First-principles data

We ran r2SCAN+rVV10 on MoReTe4 (space group P-6m2) and found that its net spin moment is 0.2 μ_B/atom. When NiPtCoFe (space group Pmmm) (biaxially strained by -1.6% in the (010) plane) is calculated with optB88-vdW, the net spin moment is 1.4 μ_B/atom. In the lab, unstrained Fe0.25Co0.25Ni0.25Pt0.25 (alloy, Fm-3m) shows a saturation moment per atom of 1.456 μB (50 K, isothermal magnetization curve). We ran PBEsol on SrRuO3 (space group Imma) and found that its net spin moment is 0.4 μ_B/atom. In the lab, SrRuO3 (orthorhombic distorted perovskite (GdFeO3 type), Pnma) shows a saturation moment per atom of 0.28 μB (high-field magnetization). We ran LDA on Cu3Ca2O4Cl2 (space group I4/mmm) and found that its net spin moment is 0.0 μ_B/atom. We ran HSE06 on LiSbCr4O8 (space group Imm2) and found that its net spin moment is 0.0 μ_B/atom. We ran PBE+U on CrSr2TeO6 (space group P-1) and found that its net spin moment is 0.0 μ_B/atom. We ran WC on FeCdIn8 (space group C222) and found that its net spin moment is 0.2 μ_B/atom. We ran PW91 on Ni5CuFe2 (space group Pmmm) (biaxially strained by +1% in the (001) plane) and found that its net spin moment is 1.1 μ_B/atom. When IrMgSr2O6 (space group Fm-3m) (biaxially strained by -3.6% in the (001) plane) is calculated with PBEsol (remark: not the ground state), the net spin moment is 0.1 μ_B/atom. When corundum-type Mn2O3 (space group R-3c) is calculated with PBE, the net spin moment is 0.0 μ_B/atom. We ran TPSS on ordered CrP0.5As0.5 (space group Pmn2_1) (+3% [010] uniaxial strain, lateral dimensions fixed) and found that its net spin moment is 0.5 μ_B/atom. When Cr5P4I4 (space group P3m1) (biaxially strained by +3% in the (0001) plane) is calculated with PBEsol, the net spin moment is 1.0 μ_B/atom. When Ni2PtFe (space group Pmma) is calculated with revPBE, the net spin moment is 1.2 μ_B/atom. When CoFe3Sb8O16 (space group C222) is calculated with PBE+U, the net spin moment is 0.0 μ_B/atom. We ran PBE+U on Gd6Ni13Cd4 (space group Im-3m) and found that its net spin moment is 1.9 μ_B/atom. When Fe4Mn (space group I4/mmm) (biaxially strained by +2% in the (001) plane) is calculated with LDA (VWN), the net spin moment is 0.0 μ_B/atom. We ran r²SCAN on V2SnPtSe8 (space group P3m1) and found that its net spin moment is 0.2 μ_B/atom. When ReRb2F6 (space group P-3m1) is calculated with PBE, the net spin moment is 0.3 μ_B/atom. We ran PBEsol on Mn3Co3Sn2 (space group P-4m2) (-2.4% biaxial strain in the (001) plane) and found that its net spin moment is 1.5 μ_B/atom. When Ti3Nb2Cr3N8 (space group Pm) is calculated with PBEsol, the net spin moment is 0.4 μ_B/atom. We ran PBE on chromium(III) arsenate (space group I-4) and found that its net spin moment is 0.5 μ_B/atom. We ran PBEsol on Fe2LuO4 (space group R-3m) (opposite spins on successive (10-10) layers) and found that its net spin moment is 0.0 μ_B/atom. When Fe2LuO4 (R-3m) is measured, the net moment is 0.414 μB/atom (a saturated moment, from the magnetisation). When h-lithium manganese borate is calculated with r²SCAN, the net spin moment is 0.3 μ_B/atom. We ran LDA on MnFeNi6 (space group P4/mmm) and found that its net spin moment is 1.1 μ_B/atom. When BaMnSb2 (space group I4/mmm) (at 4 GPa) is calculated with PBEsol, the net spin moment is 0.0 μ_B/atom. When VAsF (space group Cmmm) is calculated with r2SCAN+D3(BJ) (remark: not the ground state), the net spin moment is 0.7 μ_B/atom. We ran r²SCAN on monoclinic double perovskite FeMnLa2O6 and found that its net spin moment is 0.0 μ_B/atom. We ran PBEsol on LaMnSi (space group P4/nmm) (spins alternating (110) planes) and found that its net spin moment is 0.0 μ_B/atom. In experiments on LaMnSi (PbFCl type, P4/nmm), the saturation moment per atom is 0.08 μB. When MnHfIn2Si2 (space group P-3m1) is calculated with PBE, the net spin moment is 0.5 μ_B/atom. When CrWO6 (space group P4/mmm) is calculated with r²SCAN, the net spin moment is 0.0 μ_B/atom. We ran r²SCAN on NiLi5Si2O8 (space group C2) and found that its net spin moment is 0.2 μ_B/atom. We ran r²SCAN on MnCr3Se4 (space group P2/m) (remark: not the ground state) and found that its net spin moment is 2.0 μ_B/atom.